Simulation summary

* Sr$_{4}$Zn [No. 87]: HSEsol computed band gap E$_{g}$ 0.00 eV
* Ge$_{2}$BiSbSe$_{5}$ [No. 8], under uniaxial strain of +1% in the [100] direction, other dimensions fixed: GW (G0W0 from HSE06) computed band gap E$_{g}$ 0.45 eV
* zinc-blende boron nitride, uniaxial strain ∥ [001]: +1.2%: TPSS computed band gap E$_{g}$ 4.46 eV; vs expt.: unstrained BN (zinc blende, F-43m): band gap 6.36 eV (8 K, luminescence excitation spectroscopy)
* In2GaAl3As6 [P-4m2]: LDA computed band gap E$_{g}$ 0.78 eV
* Sr$_{2}$C$_{3}$ [No. 58]: vdW-DF3-opt1 computed band gap E$_{g}$ 1.38 eV
* Hf$_{3}$SSe$_{5}$ [No. 156]: HSE06+D3(BJ) computed band gap E$_{g}$ 1.14 eV
* GaAl$_{3}$N$_{2}$P$_{2}$ [No. 6]: evGW@r²SCAN computed band gap E$_{g}$ 2.12 eV
* WPtCu [No. 129], -1% isotropic strain within the (110) plane: HSE06 computed band gap E$_{g}$ 0.00 eV
* AgPbBr$_{3}$ [No. 6], +2.4% (001) biaxial strain, out-of-plane dimension fixed: LDA computed band gap E$_{g}$ 1.86 eV
* MgAgBr$_{3}$ [No. 148]: DD-RSH-CAM computed band gap E$_{g}$ 5.40 eV
* Pb$_{2}$CdSn$_{2}$S$_{5}$ [No. 166]: LDA computed band gap E$_{g}$ 0.18 eV
* RbAgSe [No. 129]: LDA computed band gap E$_{g}$ 0.24 eV
* Ca$_{3}$Ga$_{2}$O$_{6}$ [No. 139], pressurized to 9 GPa: DD-r²SCANH computed band gap E$_{g}$ 4.94 eV
* ScGa$_{2}$N$_{3}$ [No. 71], lattice fixed to that of ScIn$_{2}$N$_{3}$: r²SCANh computed band gap E$_{g}$ 1.31 eV
* FeSeS [No. 31]: RS-DDH computed band gap E$_{g}$ 1.20 eV
* NaCd$_{2}$GaS$_{4}$ [No. 121]: PBEsol computed band gap E$_{g}$ 1.65 eV
* Ga3AlAs2Sb2 [R3m]: HSE06 computed band gap E$_{g}$ 0.27 eV
* kesterite copper zinc germanium sulfide, +3% isotropic strain within the (110) plane: PBE0-1/3 computed band gap E$_{g}$ 3.18 eV; vs expt.: unstrained Cu2ZnGeS4 (I-4): band gap 2.11 eV (10 K, optical transmission)
* cubic BAs [F-43m]: HISS computed band gap E$_{g}$ 2.15 eV; vs expt.: band gap 1.82 eV (cubic (zinc blende), single crystal, 300 K, UV-visible absorption)
* magnesium cyanamide [No. 166]: DD-r²SCANH computed band gap E$_{g}$ 6.64 eV
* calcium hafnate [No. 148]: HSE06 computed band gap E$_{g}$ 6.76 eV
* TaV$_{5}$Rh$_{2}$ [No. 115]: HSE06 computed band gap E$_{g}$ 0.00 eV
* K$_{2}$MgGeS$_{4}$ [No. 121]: DD-RSH-CAM computed band gap E$_{g}$ 5.19 eV
* LaYPtPd [No. 38]: AM05 computed band gap E$_{g}$ 0.00 eV
* LiLuOS [P4/nmm]: HSE06 computed band gap E$_{g}$ 3.95 eV
* Cd$_{2}$GeSiP$_{4}$ [No. 82], pressurized to 3 GPa: HSE06 computed band gap E$_{g}$ 2.00 eV
* zinc metasilicate ilmenite, uniaxial strain ∥ [1$\bar{1}$00]: -1.5%: r²SCANh computed band gap E$_{g}$ 5.70 eV
* In$_{4}$GaP$_{2}$Sb$_{3}$ [No. 160], +2% isotropic strain within the (0001) plane: TM computed band gap E$_{g}$ 0.00 eV
* AgIn [No. 63]: HISS+SOC computed band gap E$_{g}$ 0.00 eV
* MgVO$_{3}$ [No. 63], +1.6% isotropic strain within the (100) plane: HISS computed band gap E$_{g}$ 5.35 eV
* YSbO$_{2}$S [No. 156]: HSE06 computed band gap E$_{g}$ 2.76 eV
* chalcopyrite magnesium germanium phosphide, +2% isotropic strain within the (100) plane: HSE06 computed band gap E$_{g}$ 2.17 eV; vs expt.: unstrained MgGeP2 (sphalerite, F-43m): band gap 2.0 eV